Simulation summary

At the r2SCAN level, BiSI (I4_1md) shows a ρ_calc of 5.74 g cm⁻³, an E_compound − E_competing phases of 26 meV/atom and a cohesive energy (E_coh) of 2.62 eV/atom. Experimentally, BiSI (Pnma) has a density of 6.87 g/cm³ (298 K, X-ray).
At the r2SCAN+U level, Fe2AlO4 (Imma) shows a volume per atom of 10.2 Å3/atom.
At the PBEsol+DMFT at 600 K, paramagnetic level, CaCrF4 (I4/mcm) (double counting: following, kelvin: 600) shows a PM-phase electronic gap within DMFT of 3.5 eV, a maximum persistent local magnetic moment along one axis in the paramagnetic state (DMFT) of 3.9 μB and a largest unscreened (instantaneous) local moment along one axis within DMFT of 3.95 μB.
At the HSE06+D3 level, rhombohedral BiFeO3 shows an E_form of -1.47 eV/atom.
According to a learned potential, harmonic, on a structure that the potential relaxed and DFT didn't, SCl4 (I-43m) has a lowest zone-center optical phonon frequency (MLIP, imaginary shown as negative) of 51 1/cm, an ω_max(Γ) (MLIP, no LO-TO splitting) of 456 1/cm, a minimum phonon frequency over cell-doubling q-points with a machine-learned interatomic potential (negative values denote imaginary frequencies) of 18 1/cm, a wavenumber of the largest imaginary mode from a machine-learned force field (written as negative, 0 if absent) of 0 1/cm, an upper limit of the phonon spectrum predicted by an ML potential of 490 1/cm and an average phonon frequency from a machine-learning interatomic potential of 194 1/cm.
According to PBE+U, LiFe2OF5 (Cm) has a ρ_calc of 3.36 g cm⁻³.
According to r2SCAN, CsNaSe (P4/nmm) has a volume per atom of 33.7 Å3/atom. When CsNaSe (P4/nmm) is measured, the volume is 33.56 Å³/atom (diffraction).
According to r2SCAN, Zr2TcFe3 (P63/mmc) has a volume per atom of 15.4 Å3/atom.
According to the RPA on the volume (on PBEsol's orbitals), Cs2S (Fm-3m) has a RPA equilibrium volume of 43.94 Å3/atom. In experiments on Cs2S (Pnma), the volume is 39.93 Å³/atom (diffraction).
At the r2SCAN+D4 level, GaAlTe2 (Pna2_1) shows a volume per atom of 31.0 Å3/atom.
At the HSE06 level, Fe2B2O5 (P-1) shows a calculated E_g of 3.49 eV. In experiments on it, the band gap is 3.6 eV (absorption edge from diffuse reflectance).
According to r2SCANh, K2NiF4-type Sr2SnO4 (I4/mmm) has a calculated E_g of 4.51 eV. As measured, Sr2SnO4 (Cmce) has an optical gap of 4.6 eV (roughly, at an unstated temperature, by optical absorption).
According to r2SCAN+U, Cs3NiCoO5 (P1) has an E_form of -1.28 eV/atom.
At the r2SCAN+rVV10 level, PbFCl-type BiOBr shows an E_form of -1.29 eV/atom. In the lab, BiOBr (P4/nmm) shows a formation enthalpy of -297 kJ/mol.
At the r2SCAN+rVV10 level, K3Ba2Pd2Cl11 (I4/mmm) shows an E_form of -1.98 eV/atom.
According to HSE06, AcAlCl6 (Cc) has a calculated minimum direct band gap of 6.46 eV.
According to HSE06, Ag2BaSnS4 (I222) has a calculated minimum direct band gap of 2.08 eV, a ρ_calc of 4.85 g cm⁻³ and an E_compound − E_competing phases of -48 meV/atom. In the lab, it shows a density of 5.003 g/cm³ (orthorhombic, single crystal, X-ray density).
According to HSE06, LiSO3F (C2/m) has a calculated E_g of 8.18 eV.
According to PBE, NiPd3Al4 (Im-3m) has a ρ_calc of 7.19 g cm⁻³, an E_compound − E_competing phases of 57 meV/atom, a cohesive energy (E_coh) of 4.49 eV/atom and a D(E_F) of 0.38 per eV per atom.
At the AFQMC on cohesion (against r2SCAN) level, MgO (Fm-3m) shows an AFQMC correction to the cohesive energy of -0.07 eV/atom.
According to r2SCAN, RbZn2(BO3)Br2 (R32) has a magnetization M of 0.00 μB/atom.
At the r2SCAN+rVV10 level, CdSb (Fm-3m) shows a magnetization M of 0.00 μB/atom.
At the r2SCAN+rVV10 level, CrVP2S6 (C2) shows a volume per atom of 19.5 Å3/atom.
According to PBE, RhPS (P213) has a magnetization M of 0.00 μB/atom.